Simulation summary

PBEsol run on monoclinic Ta₂TiMgO₈ (P2) finished: cell volume per atom = 10.9 A^3/atom
MACE-MPA-0+D3(BJ) (machine-learned potential) run on trigonal GeSiO₄ (P-3m1), at 4 GPa finished: cell volume per atom = 18.5 A^3/atom
GFN1-xTB (tight binding) run on PbSi7 (Cm) finished: cell volume per atom = 24.1 A^3/atom
PBEsol run on rhombohedral NbTaLi₂O₆ (R3), uniaxial strain ε = -1.5% along [11-20] finished: cell volume per atom = 10.4 A^3/atom
r2SCAN run on TaNbC2 (P-3m1) finished: cell volume per atom = 11.8 A^3/atom
PBE run on tetragonal ScAlN₂ (P4/mmm) finished: cell volume per atom = 10.2 A^3/atom
SevenNet-0+D3(BJ) (machine-learned potential) run on ilmenite NbLiO₃ finished: cell volume per atom = 11.2 A^3/atom; vs measured: volume = 11.26 Å³/atom (diffraction)
PBEsol run on tetragonal Sn₃Pb₃Ca₂ (P-4m2) finished: cell volume per atom = 27.2 A^3/atom
PBEsol run on hexagonal LuCsS₂ (P6₃/mmc) finished: cell volume per atom = 26.7 A^3/atom
GFN1-xTB (tight binding) run on Ir7Ni (C2/m) finished: cell volume per atom = 14.9 A^3/atom
PBEsol run on In2TeS (Fmmm), at 2 GPa finished: cell volume per atom = 25.9 A^3/atom
PBEsol run on rhombohedral In₂SbBi (R3m), (0001) biaxial strain, ε = +0.8% finished: cell volume per atom = 36.6 A^3/atom